* KrF₃ (P2₁/c, No. 14): r2SCAN+D3(BJ) lattice constant a 6.099 Å, unit-cell parameter b 7.139 Å, lattice parameter c 5.972 Å, density 3.598 g/cm³, average distance from each atom to its closest neighbor 1.881 Å, conventional unit cell angle β 91.57 degrees
* TaTi₂Se₆ (C2/m, No. 12), -3.6% isotropic strain within the (001) plane: optB88-vdW calculated bandgap energy 0.00 eV
* C₁₄H₁₄Cl₂N₂O₄Pt (C2/c, No. 15), at 3 GPa: r2SCAN+D3(BJ) cell volume per atom 9.2 Å³ per atom; vs lab value: C14H14Cl2N2O4Pt (C2/c) at ambient pressure: volume 10.99 Å³/atom (150 K, diffraction)
* PtCo₂CuAl₄ (R-3m, No. 166): PBEsol cell volume per atom 12.4 Å³ per atom
* SrIn₂O₄ (R-3m, No. 166), in the SrBi₂O₄ lattice: rev-vdW-DF2 isotropic Poisson ratio (VRH) 0.166
* Y5CoHg4 (P4/mmm): HSE06 (remark: doubtful: it includes the strain energy of another functional's geometry) formation enthalpy -0.58 eV/atom
* LaAu₂Li₂ (I4/mmm, No. 139): PBEsol formation enthalpy -0.59 eV/atom
* ZrCo₂Sb₂ (P-3m1, No. 164): vdW-DF3-opt2 cell volume per atom 18.2 Å³ per atom
* SrRh₂SiGe (I4mm, No. 107): PET-MAD-S 1.6 (machine-learned potential) formation enthalpy -0.93 eV/atom
* In3GaSe4 (P3m1): PBE0@PBE calculated bandgap energy 1.68 eV
* HfTiRuNi (P4mm): TM D(E) averaged from about 0.2 eV below to about 0.2 eV above E_F 0.832 states/eV per atom, ⟨v_F⟩ 3.247 10⁵ m/s
* InAlSb2 (P3m1): SCAN directional harmonic mean hole mass ⟨1/m_h*⟩⁻¹ 0.101 m0
* η-AuSn₄ (Ccce, No. 68): optB88-vdW formation enthalpy 0.01 eV/atom; vs lab value: AuSn4 (phase not stated): formation enthalpy -0.0802 eV/atom (298.15 K)
* C10H10Br4N2Zn (P21/c): HSE06+D3(BJ) formation enthalpy -0.28 eV/atom
* Sc₃YGaN₅ (Imm2, No. 44): PET-MAD-S 1.6 (machine-learned potential) lowest ω_opt(Γ) (< 0 if imaginary) -99.44 cm^-1
* Cu2HgGeSeTe3 (Cm), +1.2% biaxial strain in the (001) plane: r2SCAN lattice constant a 8.713 Å, unit-cell parameter b 8.731 Å, lattice parameter c 7.206 Å, density 6.509 g/cm³, average distance from each atom to its closest neighbor 2.529 Å, minimum first-shell distance around Hg 2.781 Å
* BaLaFeTaO₆ (I-4, No. 82), -2.4% axial strain in the [100] direction: r2SCAN (remark: doubtful: the cells may be in different spin or electronic states, so their differences needn't come from the stated change) D(E) averaged from about 0.2 eV below to about 0.2 eV above E_F 0.137 states/eV per atom, max. atomic spin moment m_s 3.499 μB
* Mg3MoO6 (R3): B1WC calculated minimum vertical band gap 4.084 eV
* La₃CuPbSe₇ (P6₃, No. 173): MGGAC calculated minimum vertical band gap 0.931 eV
* C16H20Te2 (P-1): r2SCAN+D3(BJ) density 2.017 g/cm³, average distance from each atom to its closest neighbor 1.175 Å, unit-cell parameter b 8.814 Å, lattice parameter c 8.827 Å
* CsCl-type BaS: PBEsol electron band mass 0.34 m0
* C12H16NiO2S8 (P-1), at 2 GPa: r2SCAN+D3(BJ) (remark: without LO-TO splitting) maximum zone-center phonon frequency (no LO-TO splitting) 3143 cm^-1
* ZrCo₄Cu (F-43m, No. 216), noncoplanar tetrahedral spin state: LDA D(E) averaged from about 0.2 eV below to about 0.2 eV above E_F 1.863 states/eV per atom, max. atomic spin moment m_s 0.023 μB, ΔE with respect to the parallel-spin start 19.61 meV per Co atom
* Mg₂NF (Fd-3m, No. 227): PBEsol formation enthalpy -1.78 eV/atom
* In₂PbMgCl₆ (R-3, No. 148): MACE-MPA-0 (machine-learned potential) elastic constant C44 9.69 GPa, isotropic Poisson ratio (VRH) 0.343, polycrystalline longitudinal sound velocity 2.959 km/s, polycrystalline transverse sound velocity 1.446 km/s, Debye temperature Θ_D from the average sound velocity 155.1 K
* AgSnAs (R-3m, No. 166): rev-vdW-DF2 calculated bandgap energy 0.00 eV
* NaSnF₂I (P2₁/m, No. 11): PET-MAD-S 1.6 (machine-learned potential) formation enthalpy -2.12 eV/atom
* FePt₅ (P4/mmm, No. 123), 120° spin spiral: AM05 D(E) averaged from about 0.4 eV below to about 0.4 eV above E_F 1.302 states/eV per atom, max. atomic spin moment m_s 2.814 μB, ΔE vs. the FM-start solution 95.52 meV per Fe atom
* PtCo₂Ni₂Si₁₀ (R3m, No. 160), at 3 GPa: r2SCAN D(E) averaged from about 0.4 eV below to about 0.4 eV above E_F 0.192 states/eV per atom
* BaCaRuInO6 (F-43m): PBEsol (remark: not the ground state; without LO-TO splitting) maximum zone-center phonon frequency (no LO-TO splitting) 804 cm^-1
* MgCr₅Se₈ (F-43m, No. 216): PET-OMat-S (machine-learned potential) cell volume per atom 21.9 Å³ per atom
* Ti₃Ru (Fm-3m, No. 225), at 2.5 GPa: r2SCAN D(E) averaged from about 0.2 eV below to about 0.2 eV above E_F 0.697 states/eV per atom, ⟨v_F⟩ 4.200 10⁵ m/s, spin polarisation in the vicinity of the Fermi level 1.60 %, max. atomic spin moment m_s 1.232 μB